| Formula | Symmetry | Functional | Result | experimental value |
|---|---|---|---|---|
| tetragonal intermetallic Rh5PdGa4 | P4/mmm, tetragonal | r²SCAN | resistivity times mean free path along worst axis 37.7 ×10⁻¹⁶ Ω m² | - |
| rhombohedral calcium manganite | R-3, rhombohedral | HSE06 | calculated band gap 3.88 eV | CaMnO3 (Pnma): optical gap = 1.55 eV (at room temperature, from the onset of optical conductivity) |
| InZr5S8 | C2/m | r²SCAN | mean Bader charge (In) 0.70 e; mean Bader charge (Zr) 1.91 e; mean Bader charge (S) -1.28 e | - |
| orthorhombic intermetallic Ca3Ag2Sn3 | Cmcm, orthorhombic | r²SCAN | calculated band gap with spin-orbit coupling 0.00 eV | - |
| monoclinic Ga4 Ge1 S7 | Pc, monoclinic | r²SCAN | distance to the next valence band 0.00 eV | - |
| rhombohedral Tl2ScNb6Cl18 (thallium scandium niobium chloride) | R-3, rhombohedral | r²SCAN | other spins edge below the valence band top 0.65 eV; other spins edge above the conduction band bottom 0.10 eV | - |
| hexagonal La2PdAuGe2 (lanthanum palladium gold germanide) | P-6m2, hexagonal | r²SCAN | shear modulus 36.7 GPa; Young's modulus 96.8 GPa; Poisson ratio 0.32; density 8.49 g/cm³; hydrostatic bulk modulus 86.7 GPa; universal anisotropy index 0.22 | - |
| tetragonal YZrGe (yttrium zirconium germanide) | P4/nmm, tetragonal | r²SCAN | shear modulus 48.4 GPa; Young's modulus 122 GPa; Poisson ratio 0.27; density 6.03 g/cm³; hydrostatic bulk modulus 86.9 GPa; universal anisotropy index 0.30 | - |
| hexagonal intermetallic GdAu2Zn3 | P6/mmm, hexagonal | r²SCAN | colour CIELAB (L*) 78; colour CIELAB (a*) 5; colour CIELAB (b*) 10; colour CIELAB (C*) 11 | - |
| cubic intermetallic MnPtCuGa | F-43m, cubic | r²SCAN | mean Bader basin volume (Mn) 10.6 Å³; mean Bader basin volume (Pt) 20.7 Å³; mean Bader basin volume (Cu) 12.4 Å³; mean Bader basin volume (Ga) 12.3 Å³ | - |
| rhombohedral K3Sm3HfS8 (potassium samarium hafnium sulfide) | R-3m, rhombohedral | r2SCAN+rVV10 | mean Bader charge (K) 0.82 e; mean Bader charge (Sm) 1.95 e; mean Bader charge (Hf) 2.29 e; mean Bader charge (S) -1.32 e | - |
| triclinic Cd1 Cl2 I1 | P-1, triclinic | r2SCAN+rVV10 | energy above hull 61 meV/atom; cohesive energy 2.36 eV/atom; density 4.17 g/cm³; formation energy with spin-orbit coupling -1.010 eV/atom | - |
| hexagonal intermetallic Sc2Cu3Zn | P63/mmc, hexagonal | r²SCAN | states at the Fermi level 0.64 per eV per atom | - |
| monoclinic Mg3HfZr2N6 (magnesium hafnium zirconium nitride) | C2/m, monoclinic | r²SCAN | bulk modulus 192 GPa | - |
| trigonal K3ZnNi2F9 (potassium zinc nickel fluoride) | P-3m1, trigonal | r2SCAN+U | electrons per atom (filled shells, F 2p) 5.8; band centre from the valence band top (filled shells, F 2p) -2.51 eV | - |
| tetragonal intermetallic Ti5NiPd4 | P4/mmm, tetragonal | r²SCAN | shear modulus 56.7 GPa; Young's modulus 152 GPa; Poisson ratio 0.34; density 8.00 g/cm³; hydrostatic bulk modulus 161 GPa; universal anisotropy index 0.96 | - |
| tetragonal Br1 In1 O4 Sb2 | P4/mmm, tetragonal | HSE06 | calculated least direct gap 2.58 eV; calculated band gap with spin-orbit coupling 1.81 eV; calculated least direct gap with spin-orbit coupling 2.53 eV | - |
| CrGa3 | P42/mnm | HSE06 | calculated band gap 0.55 eV | - |
| monoclinic Tl2CoBr4 (thallium cobalt bromide) | P21/m, monoclinic | r2SCAN+U+rVV10 | calculated band gap 2.82 eV | - |
| cubic Rb2MgVF6 (rubidium magnesium vanadium fluoride) | Fm-3m, cubic | r2SCAN+U | electron density of states mass 0.30 m_e; effective density of conduction states at 300 K 4.1e+18 per cm³; distance to the next conduction band of its spin 0.67 eV; distance to the conduction bottom of the other spin 0.31 eV; hole mass 20 m_e; hole density of states mass 27 m_e | - |
| CaPd4ZnAl2 | R-3m | r²SCAN | mean Bader charge (Ca) 1.42 e; mean Bader charge (Pd) -1.29 e; mean Bader charge (Zn) 0.48 e; mean Bader charge (Al) 1.64 e | - |
| monoclinic Hf3Fe5P4 (hafnium iron phosphide) | Pm, monoclinic | r²SCAN | mean Bader charge (Hf) 1.61 e; mean Bader charge (Fe) 0.14 e; mean Bader charge (P) -1.38 e | - |
| monoclinic Au1 Cs4 F2 H1 | P2/m, monoclinic | r2SCAN+rVV10 | volume 32.0 Å³ per atom | - |
| trigonal SnSb11 (tin antimonide) | P3m1, trigonal | r2SCAN+rVV10 | formation energy 0.00 eV per atom | - |